Computed values

monoclinic Rh2PS3 [P2_1] | GGA-PBE | net magnetic moment: 0.00 μB per atom
monoclinic NaSbSe2 [C2/c] | r²SCAN+rVV10 | volume: 26.5 Å³ per atom
cubic CeMgAg2 [Fm-3m] | GGA-PBE | shear modulus: 7 GPa | Young's modulus: 20 GPa
cubic Na3PSe4 [I-43m] | HSEsol | net magnetic moment: 0.00 μB per atom
tetragonal NaNi4P3 [P4/mmm] | r²SCAN | shear modulus: 68 GPa | Young's modulus: 177 GPa
hexagonal La2YI3 [P6_322] | r²SCAN+rVV10 | density: 6.54 g/cm³ | cohesive energy: 4.02 eV/atom | states at Fermi level: 0.36 per eV per atom
triclinic Mn2FeWO6 [P1] | r²SCAN+U | volume: 11.4 Å³ per atom
half-Heusler YPtSb | r²SCAN | density: 9.44 g/cm³ | energy above competing phases: -182 meV/atom | cohesive energy: 5.47 eV/atom
CoMnO(PO4) [C2/c] | r²SCAN | calculated least direct gap: 0.88 eV
monoclinic Mn2O(AsO4) [C2/c] | r²SCAN+U | spin polarisation of a current along its best direction: 0.0 % | largest altermagnetic splitting: 0.00 eV | mean altermagnetic splitting: 0.000 eV | lead of the best altermagnetic order over the best other: -0.7 meV per magnetic atom
orthorhombic ZrIr [Pnma] | GGA-PBE | volume: 18.6 Å³ per atom [observed: ZrIr (Pm-3m): volume 18.26 Å³/atom (diffraction)]
rhombohedral KLi2As [R-3m] | DD-r²SCANH with spin-orbit coupling | excess of the least direct gap over the band gap by DD-r2SCANH: 0.00 eV
hexagonal Na2O2 [P-62m] | HSE | volume: 12.3 Å³ per atom [observed: volume 12.40 Å³/atom (diffraction)]
tetragonal La2Sb [I4/mmm] | r²SCAN | net magnetic moment: 0.29 μB per atom
orthorhombic ZnAl2Te4 [Cmc2_1] | r²SCAN | net magnetic moment: 0.00 μB per atom
cubic Zn3CrTe4 [I2_13] | r²SCAN | net magnetic moment: 0.50 μB per atom
cubic Rb2NaSnF6 [Fm-3m] | r²SCAN | calculated band gap: 0.32 eV
tetragonal LiMn2P2 [I4/mmm] | r²SCAN | volume: 15.6 Å³ per atom
GdSF [P4/nmm] | r²SCAN+rVV10 | calculated least direct gap: 1.38 eV [observed: band gap 2.53 eV (optical absorption edge)]
Pd2Sn3Sb [P-4m2] | r²SCAN | net magnetic moment: 0.00 μB per atom
monoclinic Ba3CuCoVO8 [Cm] | r²SCAN+U | calculated least direct gap: 0.35 eV
hexagonal ScMn6Ge4Sb2 [P6/mmm] | r²SCAN | largest atomic moment: 3.03 μB | magnetisation: 0.00 T | size of the spin polarisation at Fermi level: 0.0 % | lead of parallel spins over the best other order: -32 meV per magnetic atom
monoclinic LaNiC2 [Cc] | r²SCAN | volume: 13.8 Å³ per atom
monoclinic YPaBr8 [P2/c] | r²SCAN+rVV10 | formation energy: -1.79 eV per atom